Calculated properties

HfPdCu (space group I4mm) (under biaxial strain of -1.5% in the (110) plane) was studied in r²SCAN+D3(BJ)-ATM, where its volume equals 15.4 Å³ per atom.
Within r2SCAN, NbMoW₂Ru₄Co₈ (space group I4mm) is found to have a volume of 12.4 Å³ per atom.
Within r²SCAN+rVV10, GeSe (space group F4̄3m) is found to have a volume of 30.6 Å³ per atom. Experiment gives GeSe (Pnma) a volume of 22.91 Å³/atom (diffraction).
Within HSE06+D3, N (space group Cmcm) (at a pressure of 3 GPa) is found to have a volume of 15.7 Å³ per atom.
Within HSE06, LaFeO₃ (space group Imma) (under biaxial strain of -1.6% in the (001) plane) is found to have a volume of 11.9 Å³ per atom. Measurements on unstrained LaFeO3 (Pnma) find a volume of 12.14 Å³/atom (275 K, diffraction).
BaO₄ (space group C2/c) was studied in SevenNet-l3i5 (machine-learned potential) (remark: doubtful: it relaxed to a cell whose proportions differ from the given one's by over 8%), where its volume equals 15.4 Å³ per atom.
Within r2SCAN, alpha-quartz SiO₂ (space group P3₂21) is found to have a volume of 12.6 Å³ per atom. Experiment gives SiO2 (P3221) a volume of 12.56 Å³/atom (diffraction).
cubic perovskite BaNbO₃ (space group Pm3̄m) was studied in PET-MAD-S 1.6 (machine-learned potential), where its volume equals 13.8 Å³ per atom. When it is measured, the volume is 13.18 Å³/atom (diffraction).